Simulation summary

Q: What does MACE-MPA-0 (machine-learned potential) give for GeHfIrLi (F-43m)?
A: The VRH shear modulus G is 69.28 GPa, the polycrystalline Young's modulus (Hill) is 186.7 GPa, the C11 is 242.9 GPa, the C12 is 184.7 GPa, the C44 is 122.2 GPa and the isotropic Poisson ratio (VRH) is 0.347.

Q: What does DFT-r2SCAN give for Hf2ZrNi4Ge2Si2 (Immm)?
A: The elastic-constant Debye temperature T_D is 474.0 K.

Q: What does DFT-PBEsol give for AgAl4Cu2 (R-3m) (P = 6 GPa)?
A: The density of states within about 0.2 eV of the Fermi energy is 0.277 states/eV per atom.

Task: estimate the evGW0@PBEsol result for Cd5OTe4 (I-4m2) (-3.6% uniaxial strain along [001]).
Answer: calculated direct band gap 1.080 eV

Q: What does DFT-PBEsol give for Fe2Pd5 (C2/c) (-1.6% axial strain in the [010] direction)?
A: The average volume per atom is 13.8 Å³ per atom.

Task: estimate the DFT-PBEsol result for BrO6SrTl (P312).
Answer: VRH shear modulus G 32.72 GPa, polycrystalline Young's modulus (Hill) 86.80 GPa, C11 168.9 GPa, C12 103.9 GPa, C13 45.31 GPa and C33 91.07 GPa

Q: What does DFT-PBEsol give for rhombohedral O3V2 (sheared by +1.12% between the [0001] and [11-20] axes)?
A: The density of states within about 0.2 eV of the Fermi energy is 0.306 states/eV per atom, the degree of spin polarisation around E_F is 23.02 % and the largest on-site spin moment is 1.018 μ_B.
Experimentally, unstrained O3V2 (R-3c) has an ordered moment of 1.2 μB (for V).

Task: estimate the MACE-MPA-0 (machine-learned potential) result for BaNiGe2 (R-3m).
Answer: average volume per atom 22.5 Å³ per atom

Task: estimate the optB88-vdW result for CHfNTi (P4/mmm).
Answer: density of states within about 0.2 eV of the Fermi energy 0.299 states/eV per atom and ⟨v_F⟩ 6.622 10⁵ m/s

Q: What does HSEsol give for CCaRu (P4/nmm)?
A: The calculated band gap E_g is 0.00 eV.

Q: What does GW (G0W0@r2SCAN) give for Ge4Se3Te (Pm)?
A: The calculated direct band gap is 1.264 eV.

Task: estimate the DFT-PBEsol result for Cd5S5SeSn (P3m1) (using the Pb5SnS5Se cell parameters).
Answer: average nearest-neighbor distance ⟨d_NN⟩ 2.582 angstrom and ⟨d_NN⟩ (Cd site, 6-fold coordination) 3.014 angstrom

Q: What does DFT (LDA) give for Br6CaCr (R-3)?
A: The average volume per atom is 25.6 Å³ per atom.

Task: estimate the vdW-DF-cx result for InIrY (C2/m).
Answer: density of states within about 0.2 eV of the Fermi energy 0.499 states/eV per atom

Task: estimate the MACE-MPA-0 (machine-learned potential) result for Mn3O4Sr (Cmmm).
Answer: VRH shear modulus G 34.66 GPa, polycrystalline Young's modulus (Hill) 89.84 GPa, isotropic Poisson ratio (VRH) 0.296, longitudinal wave velocity of the polycrystalline aggregate 5.289 km/s, polycrystalline shear wave velocity 2.847 km/s and elastic-constant Debye temperature T_D 380.7 K

Task: estimate the r2SCAN+D3(BJ) result for CO2 (Pbcn) (-2.25% equibiaxial strain in (100)) (remark: without LO-TO splitting).
Answer: ω_max(Γ) 2410 cm⁻¹
As measured, CO2 (alpha-CO2 (cubic), Pa-3) has a highest zone-centre phonon of 2344 cm⁻¹ (film, 65 K, infrared transmission spectroscopy).